Computed values

We ran DFT (r2SCAN) on Ru₇Ge₃Si (P6̄m2, #187) and found that its mean density of states in a window of roughly ±0.4 eV centred on E_F is 0.773 states/eV per atom, its spin polarization ratio near the Fermi energy is -11.46 % and its maximum local spin moment is 1.260 μ_B. We ran DFT (PBEsol) on Ir₄Fe (R3̄m, #166) (remark: doubtful: two programs disagree under PBEsol) and found that its net magnetic moment μ is 0.48 μB/atom. We ran hybrid DFT (HSE06) on Au2AlGaO4 (R-3m) and found that its stiffness matrix element C33 is 499.9 GPa, its stiffness matrix element C44 is 33.71 GPa, its ν_VRH is 0.332, its longitudinal acoustic velocity (polycrystalline average) is 5.288 km/s, its polycrystalline transverse sound velocity is 2.654 km/s and its Debye characteristic temperature from elastic data is 391.7 K. We ran PET-OMAD-S (machine-learned potential) on Ca₃PSb (Pmmn, #59) and found that its heat of formation is -1.11 eV/atom. When ZrRuSi (Pnma) (-1.2% uniaxial strain along [001]) is calculated with SevenNet-0 (machine-learned potential), the atomic volume is 16.4 A^3/atom. Experimentally, unstrained ZrRuSi (P-62m) has a volume of 15.78 Å³/atom (diffraction). When Ba₃La₆Fe₂Co (P3̄1m, #162) is calculated with DFT (r2SCAN), the density is 5.397 g/cm3, the average nearest-neighbor distance is 3.107 Å, the length of lattice vector a is 7.180 Å, the unit-cell edge length c is 9.761 Å and the average distance from the Fe site to its 6 nearest neighbors is 2.756 Å. When Ti₅Sn₃ (P6₃/mcm, #193) is calculated with rev-vdW-DF2, the mean density of states in a window of roughly ±0.4 eV centred on E_F is 0.979 states/eV per atom. We ran rev-vdW-DF2 on SnSe2 (R-3m) (+3% uniaxial strain along [11-20], other dimensions held) and found that its mean density of states in a window of roughly ±0.2 eV centred on E_F is 0.169 states/eV per atom, its average electron speed at the Fermi level is 2.381 10⁵ m/s, its ΔE vs. the undeformed cell is 6.555 meV per atom and its σ (uniaxial, tension positive) is 2.544 GPa. We ran PET-OMat-S+D3(BJ) (machine-learned potential) on Y₃Sc₂In₂N₇ (I4/mmm, #139) and found that its stiffness matrix element C44 is 108.0 GPa, its ν_VRH is 0.225, its longitudinal acoustic velocity (polycrystalline average) is 7.194 km/s, its polycrystalline transverse sound velocity is 4.284 km/s and its Debye characteristic temperature from elastic data is 598.9 K. When Ba₃SnO₅ (P4̄3m, #215) (in the unit cell of Ba₃GeO₅) is calculated with DFT (LDA) (remark: doubtful), the reciprocal of the direction-averaged inverse hole effective mass is 0.935 m₀. When Ba₂MoAgO₆ (C2/m, #12) is calculated with MACE-MPA-0 (machine-learned potential), the lowest optical phonon frequency at Γ (imaginary shown as negative) is 17.71 cm⁻¹. We ran DFT (r2SCAN) on ordered La₄BiTe₂Se₀.₅S₀.₅ (C2/m, #12) and found that its average distance from the Bi site to its 6 nearest neighbors is 3.220 Å. We ran PET-OMAD-S (machine-learned potential) on Cu₄P₃Te₄ (P1̄, #2) and found that its atomic volume is 21.7 A^3/atom. We ran DFT (PBEsol) on Zr₃Co₂Cu (P4/mmm, #123) and found that its mean density of states in a window of roughly ±0.2 eV centred on E_F is 0.991 states/eV per atom. We ran N12 on Sc₂In₃YN₆ (P3m1, #156) and found that its atomic volume is 12.2 A^3/atom. We ran hybrid DFT (HSE06) on ScF3 (Pm-3m) (-3% uniaxial strain along [110], other dimensions held) and found that its theoretical band gap E_g is 8.90 eV.